* gamma-GaSe (space group R3m), +3% biaxial strain in the (0001) plane: rVV10 (remark: without LO-TO splitting) highest-frequency Γ mode without LO–TO splitting 274 cm^-1; vs experiment: unstrained GaSe (γ, R3m): highest zone-centre phonon = 307.4 cm⁻¹ (single crystal, 298 K, A1 mode, Raman scattering)
* InB2AlN4 (space group P3m1): GGA-PBE (remark: without LO-TO splitting) highest-frequency Γ mode without LO–TO splitting 1126 cm^-1
* cesium telluride (space group Fm-3m): GGA-PBE (remark: without LO-TO splitting) highest-frequency Γ mode without LO–TO splitting 67 cm^-1
* magnesium tin nitride (space group P3m1): GGA-PBEsol (remark: without LO-TO splitting) highest-frequency Γ mode without LO–TO splitting 662 cm^-1
* ordered Si0.5Ge0.5 (space group Imm2), -1.5% biaxial strain parallel to (100): PET-OMAD-S (machine-learned potential) (remark: without LO-TO splitting) highest-frequency Γ mode without LO–TO splitting 491 cm^-1; vs experiment: Si0.5Ge0.5 (diamond-type random alloy, Fd-3m): highest zone-centre phonon = 490 cm⁻¹ (film, 300 K, Raman scattering)
* ordered AlAs0.5P0.5 (space group P-4m2): PBE+D3(BJ) (remark: without LO-TO splitting) highest-frequency Γ mode without LO–TO splitting 421 cm^-1
* antimony triiodide, 2D form: r²SCAN (remark: without LO-TO splitting) highest-frequency Γ mode without LO–TO splitting 179 cm^-1
* GdAg3B (space group Pm-3m): MACE-MPA-0 (machine-learned potential) (remark: without LO-TO splitting) highest-frequency Γ mode without LO–TO splitting 426 cm^-1